{"formula": "O4SiTi", "sg": "Pmn2_1", "case": "(100) surface plane, slab thickness = 8.5 Å", "xc": "GGA-PBE", "surface energy [J/m²]": 1.22}
{"formula": "B1 FK", "case": "(001) surface plane, slab thickness = 10.8 Å", "experiment": "FK (Fm-3m): ionisation energy = 10.44 eV (photoelectric threshold)", "xc": "GGA-PBEsol", "VBM depth below vacuum [eV]": 6.02}
{"formula": "CSeTa2", "sg": "Imm2", "case": "(010) surface plane, slab thickness = 9.7 Å", "xc": "GGA-PBEsol", "density of states within about 0.2 eV of the Fermi energy [states/eV per atom]": 0.572}
{"formula": "Ge2BiSbS5", "sg": "Cm", "xc": "PET-OMat-S (machine-learned potential)", "remark": "doubtful: the cell and its end members may not have kept one structure", "ΔH_mix relative to Ge2Bi2S5 (Cm) and Ge2Sb2S5 (Cm) [meV/atom]": 0.518}
{"formula": "NbSe4V", "sg": "P2/m", "case": "two-dimensional crystal, 1L nanosheet", "xc": "vdW-DF-cx", "electron work function [eV]": 5.04}
{"formula": "ZrW2TiC4", "sg": "C2/m", "case": "(010) surface, 7.8 Å film", "xc": "GGA-PBE", "average nearest-neighbor distance [Å]": 2.099, "film thickness (nucleus to nucleus) [Å]": 6.336, "shortest interatomic contact [Å]": 1.992}
{"formula": "AgLaO2", "sg": "P6_3/mmc", "case": "(11-20) surface plane, slab thickness = 9.6 Å", "xc": "PBE+D3(BJ)", "E_vac − E_CBM [eV]": 1.49}
{"formula": "MgI2", "case": "sheet", "xc": "AM05", "VBM depth below vacuum [eV]": 6.39}
{"formula": "CoFe", "case": "thin film exposing the (110) face, ≈8 Å thick, Co → Ni substitution at the outermost Co sites", "xc": "GGA-PBE", "magnetic moment [μB/atom]": 2.04}
{"formula": "Al2TeSe", "case": "Pb substituting for Al (next to 1 Al and 3 Te) in a sheet, 1 in 18", "xc": "HSEsol", "remark": "doubtful", "total spin magnetic moment of the cell [μB]": 1}
{"formula": "Ga2MnS4", "sg": "I-4", "experiment": "a = 5.46 Å (single crystal, X-ray diffraction)", "xc": "GGA-PBEsol", "cell length a [Å]": 5.363, "cell length c [Å]": 10.32}
{"formula": "AlInN2", "sg": "P3m1", "case": "(11-20) surface plane, slab thickness = 9.8 Å", "xc": "TPSS", "E_vac − E_CBM [eV]": 4.03}